Simulation summary

α-titanium (P63/mmc) (at 6 GPa) was studied in RPBE, where its density of states N(E) averaged over approximately EF ± 0.2 eV equals 1.056 states/eV per atom, its mean carrier speed at the Fermi energy equals 2.622 10⁵ m/s, its intraband plasma frequency ωp (isotropic average) equals 3.900 eV, its ħω_p,ab equals 3.850 eV, its c-axis unscreened plasma energy equals 3.997 eV and its direction-averaged ρλ equals 11.44 10⁻¹⁶ Ω m². In the lab, Ti (P63/mmc) at ambient pressure shows a plasma energy of 2.52 eV (Drude fit by eye to infrared optical constants).

Within DFT (PBEsol), Ta3NbRu4Sb4 (P-43m) is found to have a longitudinal wave speed cL in a polycrystal of 5.144 km s⁻¹, a transverse wave speed cT in a polycrystalline solid of 2.602 km s⁻¹ and a Debye temperature from elastic constants of 324.6 K.

B3 zinc monoxide (at 8 GPa) was studied in DFT (PBEsol), where its atomic volume equals 11 Å3/atom. Experiment gives ZnO (P63mc) at ambient pressure a volume of 11.90 Å³/atom (298 K, diffraction).

Zr2HfCN2 (I4/mmm) was studied in DFT (PBEsol), where its mass per unit volume equals 9.283 g/cc, its nearest-neighbor distance averaged over all atoms equals 2.276 angstrom, its lattice parameter a equals 3.231 angstrom, its c lattice constant equals 13.74 angstrom and its average nearest-neighbor distance at the 6-coordinate Zr site equals 2.288 angstrom.

wolfram was studied in DFT (r2SCAN), where its atomic volume equals 16 Å3/atom. When it is measured, the volume is 15.85 Å³/atom (diffraction).

TiVSiGe (Cmm2) was studied in DFT (PBEsol), where its ΔEf equals -0.4 eV/atom.

L12 TiPd3 was studied in PET-OMAD-S (machine-learned potential), where its longitudinal wave speed cL in a polycrystal equals 5.488 km s⁻¹, its transverse wave speed cT in a polycrystalline solid equals 3.028 km s⁻¹ and its Debye temperature from elastic constants equals 412.4 K.

Within DFT (PBEsol), ScAl2N3 (I-4m2) (-1.5% uniaxial strain along [110], other dimensions held) is found to have an E_strained − E_unstrained of 2.012 meV atom⁻¹ and a uniaxial stress σ (positive in tension) of -3.526 GPa.

ScMg (Pm-3m) (on the lattice of ScAg) was studied in DFT (PBEsol), where its nearest-neighbor distance averaged over all atoms equals 2.929 angstrom and its average nearest-neighbor distance at the 8-coordinate Mg site equals 2.929 angstrom.

Within DFT (LDA), GaBP2 (P-4m2) is found to have a calculated VBM–CBM gap of 0.2 eV.

Within DFT (PBEsol), MoW2 (I4/mmm) (on the lattice of NbW2) (remark: without LO-TO splitting) is found to have a top zone-centre optical mode of 231 cm-1.

half-Heusler LiCdN (F-43m) was studied in r2SCAN+D3(BJ), where its ΔEf equals -0.1 eV/atom.

rock-salt SrTe (Fm-3m) was studied in DFT (PBEsol), where its polycrystalline Poisson's ratio ν (Hill average) equals 0.247, its longitudinal wave speed cL in a polycrystal equals 3.622 km s⁻¹, its transverse wave speed cT in a polycrystalline solid equals 2.101 km s⁻¹ and its Debye temperature from elastic constants equals 209.9 K.

Within PBE+D3, gallium monoarsenide (at 3 GPa) is found to have an atomic volume of 22 Å3/atom. In the lab, GaAs (F-43m) at ambient pressure shows a volume of 22.59 Å³/atom (diffraction).

Within DFT (r2SCAN), B1 scandium(III) nitride (+1.5% biaxial strain in the (001) plane) is found to have a calculated VBM–CBM gap of 0.3 eV. Measurements on unstrained ScN (Fm-3m) find a band gap of 0.9 eV.

2H delafossite silver indium oxide was studied in PET-OMAD-S (machine-learned potential) (remark: without LO-TO splitting), where its top zone-centre optical mode equals 640 cm-1. Measurements on AgInO2 (3-layer polytype, R-3m) find a highest zone-centre phonon of 614 cm⁻¹ (powder, Raman).

B2 MgY (Pm-3m) (+2.4% uniaxial strain along [110], other dimensions held) was studied in DFT (r2SCAN), where its density of states N(E) averaged over approximately EF ± 0.2 eV equals 1.122 states/eV per atom, its mean carrier speed at the Fermi energy equals 3.442 10⁵ m/s, its E_strained − E_unstrained equals 4.449 meV atom⁻¹ and its uniaxial stress σ (positive in tension) equals 2.142 GPa.

Within DFT (LDA), ordered Cd0.25Zn0.75Se (Cm) is found to have an atomic volume of 23 Å3/atom.

zinc-blende copper monobromide was studied in DFT (PBE), where its conduction-band effective mass equals 0.12 mₑ. Experimentally, it has an electron mass of 0.28 m_e (from emission band temperature shift, exciton-electron collision emission).

Within DFT (PBE), GaAl2SbAs2 (I-4m2) is found to have a lowest Γ-point phonon frequency excluding acoustic modes (imaginary reported as negative) of 72.41 cm-1.

Within DFT (PBE), CaMg3S4 (Pm-3m) is found to have a conduction-band effective mass of 0.34 mₑ.

blue gold (AuIn2) (-2% biaxial strain in the (001) plane) was studied in PBEsol+D3(BJ), where its atomic volume equals 22 Å3/atom. When unstrained AuIn2 (Fm-3m) is measured, the volume is 22.91 Å³/atom (diffraction).

Föppl-structure dilithium peroxide (at 6 GPa) was studied in PET-MAD-S 1.6+D3(BJ) (machine-learned potential), where its atomic volume equals 7 Å3/atom. In the lab, LiO (P63/mmc) at ambient pressure shows a volume of 8.47 Å³/atom (diffraction).

Within DFT (PBE), Al2PN (P-4m2) is found to have a bulk modulus B0 of 119 GPa.